HSE06 run on B2 AlNi (Pm-3m) finished: average volume per atom = 11.8 Å³ per atom; vs lab value: volume = 11.96 Å³/atom (diffraction)
HSE06 run on Ti5Cu (Cmmm) finished: average volume per atom = 16.4 Å³ per atom
r2SCAN run on HfW2N (Cmmm) finished: average volume per atom = 14.6 Å³ per atom
rMS-RPBEl run on orthorhombic Mg2BaO3 (Immm), at 8 GPa finished: average volume per atom = 12.8 Å³ per atom
PBEsol run on SrMgCdAs2O8 (R3) finished: average volume per atom = 12.5 Å³ per atom
SCAN+rVV10 run on rhombohedral SnGeSSe (R3m) finished: average volume per atom = 23.9 Å³ per atom
SevenNet-0 (machine-learned potential) run on monoclinic SnSr3Li4GeN6 (Cm) finished: average volume per atom = 14.1 Å³ per atom
PBEsol+D3(BJ) run on cinnabar-type HgSe (P3221), +1.5% biaxial strain in the (11-20) plane finished: average volume per atom = 24.2 Å³ per atom; vs lab value: unstrained HgSe (F-43m): volume = 28.07 Å³/atom (diffraction)
r2SCAN+rVV10 run on Sn3Si7 (I-4m2), -0.5% biaxial strain in the (001) plane finished: average volume per atom = 23.7 Å³ per atom
SevenNet-0 (machine-learned potential) run on cubic AlCo2Ta (Fm-3m), -2.25% biaxial strain in the (001) plane finished: average volume per atom = 13.2 Å³ per atom
SevenNet-0+D3(BJ) (machine-learned potential) run on trigonal Sn3GeS2Se6 (P3m1), -2.4% uniaxial strain along [1-100] finished: average volume per atom = 24.0 Å³ per atom
MACE-MPA-0 (machine-learned potential) run on orthorhombic ordered Hf0.5Ti0.5W3 (Cmmm) finished: average volume per atom = 16.6 Å³ per atom
PET-OMat-S (machine-learned potential) run on tetragonal ordered Al0.5Ga0.5Pt (I4/mmm) finished: average volume per atom = 15.0 Å³ per atom
PET-OMAD-S (machine-learned potential) run on rhombohedral Ga4InN3As2 (R3m) finished: average volume per atom = 16.3 Å³ per atom
PBE0 run on rhombohedral Pb7S5SeTe (R3m) finished: average volume per atom = 28.0 Å³ per atom
HISS run on ScAgZn2 (F-43m) finished: average volume per atom = 16.9 Å³ per atom
LDA run on rock-salt SnSe (Fm-3m), -1.2% uniaxial strain along [110] finished: average volume per atom = 25.4 Å³ per atom; vs lab value: unstrained SnSe (Fm-3m): volume = 27.27 Å³/atom (diffraction)
PBEsol run on rhombohedral ordered Sn0.25Ge0.75 (R-3m), +3% uniaxial strain along [11-20] finished: average volume per atom = 26.1 Å³ per atom
GFN1-xTB (tight binding) run on hexagonal Ti6SeO5 (P-62m) finished: average volume per atom = 11.6 Å³ per atom
optB88-vdW run on monoclinic AuKRbAs (P21/m) finished: average volume per atom = 31.4 Å³ per atom
rVV10 run on MgTlI3 (P21/m) finished: average volume per atom = 37.5 Å³ per atom
r2SCAN run on orthorhombic InCuSSe (I212121) finished: average volume per atom = 22.8 Å³ per atom
r2SCAN run on orthorhombic RuFe5 (Cmmm) finished: average volume per atom = 12.3 Å³ per atom
PBEsol run on Ir2FeNi (I-4m2) finished: average volume per atom = 12.4 Å³ per atom